Simulation summary

Nowotny–Juza LiZnAs was studied in PET-OMat-S (machine-learned potential), where its isotropic average of the lattice thermal conductivity tensor at 300 K equals 5.286 W m⁻¹ K⁻¹ and its isotopically pure lattice thermal conductivity κ_pure at 300 K, averaged over x, y and z equals 5.416 W m⁻¹ K⁻¹.
Within HSE06, CaInBi2 (C2/m) is found to have a DOS within ~0.4 eV of EF of 0.391 states/eV per atom.
HfVAl (P4/nmm) was studied in r2SCAN-L, where its DOS within ~0.2 eV of EF equals 0.854 states/eV per atom.
Within HSE06, CsRb2Mg3H9 (R3m) (remark: doubtful: it includes the strain energy of another functional's geometry) is found to have an enthalpy of mixing ΔH_mix from the R-3m end members CsMgH3 and RbMgH3 of 1.605 meV per atom.
Within PET-OMat-S (machine-learned potential), YNi4Ga (Cmmm) is found to have a bulk modulus B of 141 GPa.
Within TASK, Cd5MgS4Te2 (Pmm2) is found to have an electron band mass of 0.21 mₑ.
Within CHGNet 0.3.0+D3(BJ) (machine-learned potential), ZnS (P3m1) is found to have a mean atomic volume of 19.6 Å³/atom. Experimentally, ZnS (P63mc) has a volume of 19.81 Å³/atom (diffraction).
Within HSE12s+SOC, WTa2Mo6 (P-31m) is found to have a mean atomic volume of 15.9 Å³/atom.